Simulation summary

compound & symmetry & system & functional & remark & result & measured \\
\hline
ZrGe2SiS8 & Imm2 & at 4 GPa & optB88-vdW & - & average DOS within approximately ±0.4 eV of the Fermi level 0.297 states/eV per atom & - \\
NbO$_{2}$ (niobium(IV) oxide) & Pa$\bar{3}$ & - & LDA & - & average DOS within approximately ±0.4 eV of the Fermi level 0.760 states/eV per atom & - \\
Ni$_{2}$Si (dinickel silicide) & Pnma & uniaxial [100] strain of +2% & PBEsol & - & average DOS within approximately ±0.4 eV of the Fermi level 0.403 states/eV per atom; strain energy E$_{s}$ 2.121 meV atom⁻¹; uniaxial stress (tension positive) 2.653 GPa & - \\
YVZr2 & P3m1 & on the lattice of YHfZr2 & LDA & - & average DOS within approximately ±0.4 eV of the Fermi level 1.486 states/eV per atom; electron spin polarization in an energy window around E$_{F}$ 6.21 %; max. atomic spin moment m$_{s}$ 1.359 μ_B & - \\
Hf$_{2}$NbTi$_{5}$Si$_{8}$ & Pmm2 & - & PBEsol & - & average DOS within approximately ±0.4 eV of the Fermi level 0.579 states/eV per atom & - \\
ordered Zr$_{0.125}$Ti$_{0.875}$Si & Pmmm & - & PBE & - & average DOS within approximately ±0.4 eV of the Fermi level 0.590 states/eV per atom & - \\
Zr4Nb2C3N3 & P-3m1 & P-3m1 order with 33% unlike pairs & PBEsol & - & average DOS within approximately ±0.4 eV of the Fermi level 0.296 states/eV per atom & - \\
Ta3Nb5N8 & P3m1 & -3% biaxial strain in the (0001) plane & PBEsol & - & average DOS within approximately ±0.4 eV of the Fermi level 0.088 states/eV per atom; strain energy E$_{s}$ 51.20 meV atom⁻¹; average in-plane normal stress (+ tensile, − compressive) -26.69 GPa & - \\
Hf$_{2}$NbTiO$_{8}$ & P$\bar{4}$2m & ε$_{biax}$ = +1.5% in the (001) plane, all other strains zero & LDA & doubtful & average DOS within approximately ±0.4 eV of the Fermi level 0.374 states/eV per atom & - \\
Lu2ScMg9 & P-3m1 & on the lattice of Lu2ScTl9 & PW91 & - & average DOS within approximately ±0.4 eV of the Fermi level 0.848 states/eV per atom & - \\
WGeSi & Cm & - & WC & - & average DOS within approximately ±0.4 eV of the Fermi level 0.197 states/eV per atom & - \\
Cr$_{3}$Te$_{4}$ & C2/m & ferromagnetic order & optB88-vdW & - & average DOS within approximately ±0.4 eV of the Fermi level 0.473 states/eV per atom; electron spin polarization in an energy window around E$_{F}$ 33.17 %; max. atomic spin moment m$_{s}$ 3.244 μ_B & Cr3Te4 (monoclinic, C2/m): ordered moment = 2.68 μB (single crystal, for Cr, 3 K, field-dependent magnetization M(H)) \\
W$_{3}$VO$_{8}$ & Cmmm & - & vdW-DF-C09 & doubtful & average DOS within approximately ±0.4 eV of the Fermi level 0.442 states/eV per atom & - \\
K3BiNb2O9 & P4mm & - & rSCAN & - & average DOS within approximately ±0.4 eV of the Fermi level 0.129 states/eV per atom & - \\
SnSi$_{11}$ & C222 & -0.8% isotropic strain within the (001) plane & GFN1-xTB (tight binding) & - & average DOS within approximately ±0.4 eV of the Fermi level 0.504 states/eV per atom; strain energy E$_{s}$ 1.810 meV atom⁻¹; average in-plane normal stress (+ tensile, − compressive) -2.086 GPa & - \\
MnCoSi & Pnma & - & PBEsol & - & average DOS within approximately ±0.4 eV of the Fermi level 0.736 states/eV per atom; electron spin polarization in an energy window around E$_{F}$ -18.18 %; max. atomic spin moment m$_{s}$ 2.718 μ_B & ordered moment = 3 μB (TiNiSi type, for Mn, approximate) \\
ZrTi$_{4}$V$_{2}$N$_{7}$ & R3m & ε$_{biax}$ = +2% in the (0001) plane, all other strains zero & PBE & - & average DOS within approximately ±0.4 eV of the Fermi level 0.578 states/eV per atom; average in-plane normal stress (+ tensile, − compressive) 11.72 GPa & - \\
TiPt$_{3}$Se$_{8}$ & C2/m & ε$_{biax}$ = +2.4% in the (100) plane, all other strains zero & rev-vdW-DF2 & - & average DOS within approximately ±0.4 eV of the Fermi level 0.353 states/eV per atom; strain energy E$_{s}$ 13.09 meV atom⁻¹; average in-plane normal stress (+ tensile, − compressive) 3.970 GPa & - \\
MoFeIr$_{2}$B$_{2}$ & Pmn2$_{1}$ & - & LAK & - & average DOS within approximately ±0.4 eV of the Fermi level 0.413 states/eV per atom; electron spin polarization in an energy window around E$_{F}$ -8.80 %; max. atomic spin moment m$_{s}$ 2.986 μ_B & - \\
Ba3HfPb2O9 & P4/mmm & at 3 GPa & PBEsol & doubtful & average DOS within approximately ±0.4 eV of the Fermi level 0.042 states/eV per atom & - \\
Zr$_{3}$Ti$_{3}$C$_{2}$N$_{4}$ & Cm & uniaxial [010] strain of +2% & PBEsol & - & average DOS within approximately ±0.4 eV of the Fermi level 0.337 states/eV per atom; strain energy E$_{s}$ 5.453 meV atom⁻¹; uniaxial stress (tension positive) 8.099 GPa & - \\
Cu$_{4}$Zn$_{4}$AsP$_{3}$ & P$\bar{4}$3m & -3% isotropic strain within the (001) plane & PBEsol & - & average DOS within approximately ±0.4 eV of the Fermi level 0.100 states/eV per atom & - \\
HfTi3Se5O3 & Pmm2 & at 6 GPa & r2SCAN & - & average DOS within approximately ±0.4 eV of the Fermi level 0.194 states/eV per atom & - \\
Sc5PtSb3 & P63/mcm & +3% biaxial strain in the (0001) plane, other dimensions held & PBE & - & average DOS within approximately ±0.4 eV of the Fermi level 0.964 states/eV per atom; strain energy E$_{s}$ 22.89 meV atom⁻¹; average in-plane normal stress (+ tensile, − compressive) 5.207 GPa & - \\
Ni8GeSi7 & Cm & -1.5% biaxial strain in the (001) plane & PBEsol & - & average DOS within approximately ±0.4 eV of the Fermi level 0.271 states/eV per atom; strain energy E$_{s}$ 5.179 meV atom⁻¹; average in-plane normal stress (+ tensile, − compressive) -4.622 GPa & - \\
Hf$_{2}$VSnSe$_{8}$ & P$\bar{3}$m1 & - & PBE & - & average DOS within approximately ±0.4 eV of the Fermi level 0.315 states/eV per atom; electron spin polarization in an energy window around E$_{F}$ 58.81 %; max. atomic spin moment m$_{s}$ 1.331 μ_B & - \\
TiNb5W2C4 & Pm & +1.6% uniaxial strain along [001] & AM05 & - & average DOS within approximately ±0.4 eV of the Fermi level 0.431 states/eV per atom; strain energy E$_{s}$ 3.771 meV atom⁻¹; uniaxial stress (tension positive) 5.856 GPa & - \\
Fe$_{2}$CoPt & Amm2 & uniaxial [001] strain of +3% & LDA & - & average DOS within approximately ±0.4 eV of the Fermi level 1.104 states/eV per atom; electron spin polarization in an energy window around E$_{F}$ -46.75 %; max. atomic spin moment m$_{s}$ 2.703 μ_B & - \\
Zn$_{3}$Al$_{2}$Ge$_{3}$N$_{8}$ & Cmm2 & under 5 GPa pressure & PBE+D3 & doubtful & average DOS within approximately ±0.4 eV of the Fermi level 0.022 states/eV per atom & - \\
T1-pentamolybdenum trisilicide & - & ε$_{biax}$ = +1% in the (001) plane, all other strains zero & AM05 & - & average DOS within approximately ±0.4 eV of the Fermi level 0.632 states/eV per atom; strain energy E$_{s}$ 5.533 meV atom⁻¹; average in-plane normal stress (+ tensile, − compressive) 6.114 GPa & - \\
Pt (platinum) & - & - & PBE & doubtful & average DOS within approximately ±0.4 eV of the Fermi level 1.552 states/eV per atom & - \\
Y$_{3}$Pd$_{4}$ & R$\bar{3}$ & - & LDA & - & average DOS within approximately ±0.4 eV of the Fermi level 0.525 states/eV per atom & - \\